DFT results

At the PET-OMAD-S (machine-learned potential) level, Y3In2Ag (#164) shows a formation energy from the elements of -0.47 eV per atom.
At the r2SCAN level, In2BiSbSe4Te2 (#8) (remark: doubtful: it includes the strain energy of another functional's geometry) shows a formation energy from the elements of -0.45 eV per atom.
At the PBEsol level, HfZrAuAg (#99) shows a formation energy from the elements of -0.37 eV per atom.
At the PBEsol level, ZrMoSn2S8 (C2/m) shows a formation energy from the elements of -0.69 eV per atom.
At the PBEsol level, Zr2N (I41/amd) shows a formation energy from the elements of -1.38 eV per atom.
According to LDA, MnRu2Al (#166) (remark: doubtful: it includes the strain energy of another functional's geometry) has a formation energy from the elements of -0.31 eV per atom.
At the rSCAN level, Rb4IBr3F4 (#38) (remark: doubtful: it includes the strain energy of another functional's geometry) shows a formation energy from the elements of -1.99 eV per atom.
According to HSE06, TiCuAg (P63/mmc) has a formation energy from the elements of 0.09 eV per atom.
At the r²SCAN+D4 level, AlClIBr (#1) (remark: doubtful: it includes the strain energy of another functional's geometry) shows a formation energy from the elements of -1.38 eV per atom.
At the vdW-DF3-opt1 level, Mg2ScZrAu2Ag2 (P-4m2) (remark: doubtful: it includes the strain energy of another functional's geometry) shows a formation energy from the elements of -0.50 eV per atom.
According to mBEEF, RhNiCu2 (#225) has a formation energy from the elements of 0.14 eV per atom.
According to PBEsol, MoAu2 (#227) has a formation energy from the elements of 0.68 eV per atom.
According to PBEsol, Mg2Al3InO8 (#8) has a formation energy from the elements of -2.64 eV per atom.
At the PBEsol level, NbV2MoB4 (#38) shows a formation energy from the elements of -0.79 eV per atom.
At the r²SCAN+D3(BJ) level, Pt5Zn3 (#166) shows a formation energy from the elements of -0.43 eV per atom.
At the MS2 level, Ta2CN (Cmc21) shows a formation energy from the elements of -0.72 eV per atom.
At the r²SCAN+SOC level, MgCu4Zn (#216) shows a formation energy from the elements of -0.06 eV per atom.
At the PET-OMAD-S (machine-learned potential) level, CrB-type vanadium monoboride (#63) shows a formation energy from the elements of -0.90 eV per atom. When VB (Cmcm) is measured, the formation enthalpy is -138.49 kJ/mol, or -0.71768 eV/atom (298 K).
At the PBEsol level, Cd2AlAsN4 (#31) shows a formation energy from the elements of -0.17 eV per atom.
According to r²SCAN+D3(BJ)-ATM, M-yttrium tantalate (remark: doubtful: it includes the strain energy of another functional's geometry) has a formation energy from the elements of -3.59 eV per atom. In the lab, it shows a formation enthalpy of -2067 kJ/mol (powder, 298 K, oxide melt solution calorimetry).
At the GAM level, CuSnBi (#216) shows a formation energy from the elements of 0.14 eV per atom.
At the HSE06 level, PdTe5 (#10) shows a formation energy from the elements of -0.16 eV per atom.
According to PET-OMat-S (machine-learned potential), AlAu3 (#221) has a formation energy from the elements of -0.20 eV per atom.
At the N12 level, Cd4MgSTe4 (R3m) shows a formation energy from the elements of -0.44 eV per atom.